PBEsol gives cubic BaFeO₃ (under biaxial strain of +1% in the (001) plane) a volume per atom of 11.9 A^3/atom. In the lab, unstrained BaFeO3 (R3m) shows a volume of 13.08 Å³/atom (293 K, diffraction). PET-OMat-S (machine-learned potential) predicts that tetragonal Co3 Ru2 Si10 [I4/mmm] has a VRH shear modulus G of 52.33 GPa, a Young's modulus (Voigt–Reuss–Hill average) of 141.3 GPa, an elastic stiffness coefficient c11 of 211.1 GPa, an elastic stiffness coefficient c12 of 103.2 GPa, an elastic stiffness coefficient c13 of 147.3 GPa and an elastic stiffness coefficient c33 of 205.5 GPa. PBEsol predicts that MgSnAs2 [R3m] (+0.75% uniaxial strain along [11-20]) has a theoretical E_gap of 0.00 eV. rev-vdW-DF2 predicts that rhombohedral niobium disulfide [R3̄m] has a near-Fermi-level density of states (DOS, window half-width ≈ 0.2 eV) of 0.593 states/eV per atom and a mean Fermi velocity ⟨v_F⟩ of 4.395 10⁵ m/s. PBE gives orthorhombic ordered Ge₁.₅Si₁.₅N₄ [Imm2] an effective mass of electrons of 0.38 m_e. r2SCAN gives orthorhombic Mo2 N3 W1 [Cmc2₁] (under biaxial strain of +0.75% in the (001) plane) a volume per atom of 10.1 A^3/atom. LAK predicts that monoclinic ordered Sn₀.₈₇₅Si₀.₁₂₅ [Cm] (remark: doubtful: it includes the strain energy of another functional's geometry) has an E_f of 0.12 eV per atom. CHGNet 0.3.0 (machine-learned potential) gives tetragonal magnesium acetylide [I4/mmm] (remark: without LO-TO splitting) an ω_max(Γ) of 1800 cm⁻¹. PBE predicts that monoclinic zinc tungstate [P2/c] (+2% biaxial strain parallel to (100), zero out-of-plane strain) has an E_strain of 8.147 meV per atom and a mean biaxial stress (tension positive) of 5.834 GPa. PET-OMat-S (machine-learned potential) predicts that cubic Ga3 Ge1 [Pm3̄m] has an E_f of 0.10 eV per atom. WC predicts that rhombohedral Nb1 Sc1 Te3 [R3̄] has a near-Fermi-level density of states (DOS, window half-width ≈ 0.2 eV) of 0.640 states/eV per atom. r2SCAN predicts that orthorhombic O6 Pb2 Sn1 Zr1 [Amm2] has a theoretical E_gap of 2.76 eV. PBEsol gives rhombohedral Ge1 I3 Tl1 [R3m] (uniaxial strain ε = +1.6% along [0001]) a volume per atom of 39.9 A^3/atom. PBEsol predicts that rhombohedral lithium bismuthate [R3̄] (remark: doubtful) has a c of 14.43 Å. PBE gives orthorhombic Ba1 O6 Pb1 Zr2 [Pmm2] an E_f of -2.88 eV per atom. RPBE+D3 predicts that cubic LaAlO3 [Pm-3m] (+1% biaxial strain in the (111) plane) has a volume per atom of 11.2 A^3/atom. As measured, unstrained LaAlO3 (Pm-3m) has a volume of 11.08 Å³/atom (diffraction).